LDA gives a neutral Ta monovacancy (VTa) in Ta₂O₅ in #65 (28-atom cell) (remark: doubtful: the moment doesn't fit the electron count, so bands are partly filled on this k-mesh) a net spin magnetization integrated over the cell of 2.105 μ_B and a largest on-site spin moment of 0.591 μ_B.
vdW-DF-cx predicts that double perovskite Ba₂CuWO₆ (remark: doubtful: it relaxed to a cell whose proportions differ from the given one's by over 8%) has an atomic volume of 13.3 Å³ per atom. When Ba2CuWO6 (I4/m) is measured, the volume is 13.37 Å³/atom (diffraction).
GGA-PBE predicts that a neutral H interstitial in CdZnSSe in P3m1 (36-atom cell) (remark: doubtful: the moment doesn't fit the electron count, so bands are partly filled on this k-mesh) has a net spin magnetization integrated over the cell of 0.780 μ_B and a largest on-site spin moment of 0.122 μ_B.
r²SCAN predicts that brunogeierite (GeFe₂O₄) has a density of states N(E) averaged over approximately EF ± 0.4 eV of 0.343 states/eV per atom, a spin polarization near the Fermi level of -97.12 % and a largest on-site spin moment of 3.468 μ_B. Experimentally, it has an ordered moment of 4.05 μB (for Fe, the largest amplitude of a modulated moment, at 1.8 K, by neutron diffraction, on a powder).
GGA-PBE gives PtNiSi2 in Pmn21 a density of states N(E) averaged over approximately EF ± 0.2 eV of 0.291 states/eV per atom.
GGA-PBEsol predicts that a slab model of the (110) surface of Hf₂Au (about 9 Å thick) has a vacuum work function of 3.96 eV.
LDA gives cubic perovskite RbMnF₃ a lattice parameter along the a axis of 4.138 Å. In the lab, it shows a = 4.25 Å (cubic, X-ray diffraction).
revTPSS predicts that AsPV2O8 in Amm2 has a largest on-site spin moment of 1.822 μ_B.
GGA-PBEsol gives a Bi substitutional on Se (BiSe) (site 2 of 3) in Pb₄SnSe₅ in #166 (20% Bi) a computed energy gap between occupied and unoccupied states of 0.000 eV.
r²SCAN gives Sb substituting for Se (next to 2 Ta and 1 Zr) in a sheet of HfZrTaSe6 (1 in 18) a vacuum work function of 5.01 eV.
GGA-PBE gives neutral Au on the Pt site (AuPt) (next to 12 Pt) in Pt₇Au in #225 (32-atom cell, Au-rich) (remark: doubtful: it includes the strain energy of another functional's geometry) an E_f of 0.48 eV.
rev-vdW-DF2 predicts that a Sb substitutional on W (SbW) in WMoS₂Te₂ in #187 (1 in 4) has a lattice parameter along the a axis of 3.431 Å, a unit-cell edge length c of 13.06 Å, a doped-site bond distance d_avg, averaged over the 6 nearest neighbours of 2.635 Å and a ΔV/V (per-atom volumes) of 3.858 %.
GGA-PBE gives the (11-20) surface of SnZnSeTe in R3m (6.1 Å film) a surface formation energy of 0.34 J/m².
GGA-PBE predicts that a (110) slab of ordered K₀.₅Na₀.₅Au in #123 (10.7 Å film) has a density of states N(E) averaged over approximately EF ± 0.2 eV of 0.228 states/eV per atom.
HSE predicts that a sheet of SnGeS3 in P21/c (1 layer) has a computed direct band gap of 2.646 eV. Experimentally, bulk SnGeS3 (P21/c) has a band gap of 2.23 eV.
PET-MAD-S 1.6 (machine-learned potential) gives a (110) slab of B2 AgSc in #221 (12.0 Å film) a surface formation energy of 1.29 J/m².
HSE predicts that a neutral interstitial O atom (Oᵢ) in SnSb₂Te₄ in #166 (28-atom cell) has a computed max. energy gap near EF of 0.526 eV and a computed energy gap between occupied and unoccupied states of 0.526 eV.
r2SCAN+rVV10 gives a two-dimensional crystal of ZrSe₃ in #11 (1 layer) a valence band maximum below the vacuum level of 5.54 eV.
WC gives the (11-20) surface of TlSbTe2 in R-3m (11.2 Å film) a computed band-gap energy of 0.00 eV.
r²SCAN predicts that In₃GaSb₂P₂ in #35 has a G_VRH of 29.70 GPa, a VRH Young's modulus of 75.77 GPa, a Γ-point frequency of the computational cell's topmost phonon branch of 297.6 1/cm, a mixing energy relative to In₃GaP₄ and In₃GaSb₄ in the P4̄3m structure of 58.88 meV atom⁻¹, a νH of 0.276 and a Vickers hardness (empirical model) of 4.484 GPa.
GGA-PBE gives neutral Lu on the Au site (LuAu) in Heusler LuAu₂In (32-atom cell) an avg. 1NN radial relaxation around the defect (+ outward, − inward) of 0.169 Å and a largest displacement magnitude among host-lattice atoms of 0.248 Å.
WC predicts that a (101̄0) slab of Hf₂ZrC₃ in #164 (5.7 Å film) has a density of states N(E) averaged over approximately EF ± 0.2 eV of 0.647 states/eV per atom.
PET-OMAD-S (machine-learned potential) predicts that ordered Pt₂Si₀.₇₅Ge₀.₂₅ in #123 has a formation enthalpy of -0.66 eV/atom.
GGA-PBE predicts that a Ga substitutional on Zn (GaZn) in ordered Mg₀.₅Zn₀.₅O in #166 (1 in 7) has a lattice parameter along the a axis of 3.060 Å, a unit-cell edge length c of 14.90 Å, a doped-site bond distance d_avg, averaged over the 6 nearest neighbours of 2.118 Å and a ΔV/V (per-atom volumes) of 1.824 %.